{"formula": "GaNiNb", "sg": "Cmcm, No. 63", "xc": "r²SCAN", "max. atomic moment [μB]": 0.43, "saturation magnetization [T]": 0.24, "spin polarization ratio at the Fermi energy (absolute value) [%]": 27, "magnetic energy difference ΔE = E_other − EFM (lowest-energy other order) [meV per magnetic atom]": 7}
{"formula": "NaCu2O2", "sg": "Pnma", "experiment": "ordered moment = 0.56 μB (orthorhombic, powder, for Cu, neutron diffraction)", "xc": "r²SCAN", "remark": "the magnetic order is undecided", "max. atomic moment [μB]": 0.60}
{"formula": "InFeMnHf", "sg": "F-43m, No. 216", "xc": "r²SCAN", "remark": "the magnetic order is undecided", "max. atomic moment [μB]": 3.68, "saturation magnetization [T]": 0.78, "spin polarization ratio at the Fermi energy (absolute value) [%]": 33, "magnetic energy difference ΔE = E_other − EFM (lowest-energy other order) [meV per magnetic atom]": -4}
{"formula": "CrCaB2O5", "sg": "P-1, No. 2", "xc": "r2SCAN+U+rVV10", "max. atomic moment [μB]": 3.07, "saturation magnetization [T]": 0.00, "magnetic energy difference ΔE = E_other − EFM (lowest-energy other order) [meV per magnetic atom]": -20}
{"formula": "TiF3", "sg": "C2/c, No. 15", "xc": "r2SCAN+U", "max. atomic moment [μB]": 0.72, "saturation magnetization [T]": 0.21, "magnetic energy difference ΔE = E_other − EFM (lowest-energy other order) [meV per magnetic atom]": 3}
{"formula": "Cr3RbO8", "sg": "C2/m, No. 12", "xc": "r2SCAN+rVV10", "max. atomic moment [μB]": 2.21, "saturation magnetization [T]": 0.00, "magnetic energy difference ΔE = E_other − EFM (lowest-energy other order) [meV per magnetic atom]": -11}
{"formula": "IrLu3La3Ca3", "sg": "P6_3/mmc, No. 194", "xc": "r²SCAN", "max. atomic moment [μB]": 0.37, "saturation magnetization [T]": 0.00, "spin polarization ratio at the Fermi energy (absolute value) [%]": 0.0, "magnetic energy difference ΔE = E_other − EFM (lowest-energy other order) [meV per magnetic atom]": -5}
{"formula": "EuN3F", "sg": "Cmcm, No. 63", "xc": "r²SCAN", "max. atomic moment [μB]": 6.67, "saturation magnetization [T]": 1.01, "magnetic energy difference ΔE = E_other − EFM (lowest-energy other order) [meV per magnetic atom]": 1}